First-principles data

Q: What does PET-OMat-S (machine-learned potential) give for PbMoF6 (I4/m)?
A: The mean atomic volume is 22 Å3/atom.

Task: estimate the DFT (PBEsol) result for CaAu4Ag2 (I4/mmm).
Answer: mean atomic volume 19 Å3/atom

Task: estimate the DFT (PBEsol) result for FeGa2 (Fddd).
Answer: mean atomic volume 13 Å3/atom

Q: What does r²SCAN+rVV10 give for MoVPt2Te8 (P2) (remark: doubtful)?
A: The mean atomic volume is 26 Å3/atom.

Task: estimate the r²SCAN+D3(BJ) result for Pt3NiS8 (R-3m).
Answer: mean atomic volume 19 Å3/atom

Task: estimate the DFT (r2SCAN) result for Cd2SnGeAs4 (I-42m).
Answer: mean atomic volume 27 Å3/atom

Task: estimate the DFT (PBEsol) result for KZn2I5 (C2).
Answer: mean atomic volume 39 Å3/atom

Q: What does PET-OMAD-S+D3(BJ) (machine-learned potential) give for ordered HgGe0.5Si0.5P2 (I-4)?
A: The mean atomic volume is 21 Å3/atom.

Q: What does DFT (r2SCAN) give for Ag3AsSe3 (R3c)?
A: The mean atomic volume is 24 Å3/atom.
Experimentally, it has a volume of 23.06 Å³/atom (diffraction).

Q: What does PET-OMat-S (machine-learned potential) give for BaLaAlO4 (I4mm)?
A: The mean atomic volume is 14 Å3/atom.

Task: estimate the DFT-LDA result for CaIrO3 (P6322).
Answer: mean atomic volume 13 Å3/atom
Experimentally, CaIrO3 (Cmcm) has a volume of 11.34 Å³/atom (diffraction).

Task: estimate the DFT (r2SCAN) result for ordered Mg0.25Zn0.75S0.5Se0.5 (Pmm2).
Answer: mean atomic volume 22 Å3/atom

Task: estimate the AM05 result for ordered Al0.75Ga0.25 (Pm-3m).
Answer: mean atomic volume 16 Å3/atom

Task: estimate the SCAN result for Fe7AlN2 (P4/mmm) (remark: doubtful).
Answer: mean atomic volume 11 Å3/atom

Task: estimate the DFT (r2SCAN) result for ordered Zn0.25Hg0.75S (P-43m).
Answer: mean atomic volume 24 Å3/atom

Task: estimate the hybrid DFT (HSE06) result for In4Al2P5As (P3m1) (+0.8% biaxial strain in the (0001) plane).
Answer: mean atomic volume 25 Å3/atom

Q: What does DFT (PBEsol) give for TlVN2 (Fd-3m)?
A: The mean atomic volume is 17 Å3/atom.

Task: estimate the PET-MAD-S 1.6 (machine-learned potential) result for KAgCrO4 (I-4) (remark: doubtful: it relaxed to a cell whose proportions differ from the given one's by over 8%).
Answer: mean atomic volume 20 Å3/atom

Q: What does DFT (r2SCAN) give for InNbP2O8 (C2/m) (at 6 GPa)?
A: The mean atomic volume is 13 Å3/atom.

Task: estimate the rMS-RPBEl result for ordered BaMg0.75Zn0.25 (P4/mmm).
Answer: mean atomic volume 41 Å3/atom

Task: estimate the EAM (force field) result for D022 TaPd3 (+0.5% biaxial strain in the (110) plane).
Answer: mean atomic volume 16 Å3/atom
Experimentally, unstrained TaPd3 (I4/mmm) has a volume of 15.01 Å³/atom (diffraction).

Q: What does SevenNet-l3i5 (machine-learned potential) give for Cs3NaO8 (C2/m)?
A: The mean atomic volume is 22 Å3/atom.

Q: What does rev-vdW-DF2 give for Ta3NbAl12 (Im-3m)?
A: The mean atomic volume is 16 Å3/atom.

Task: estimate the DFT (PBEsol) result for YbH4P2 (I41/amd).
Answer: mean atomic volume 15 Å3/atom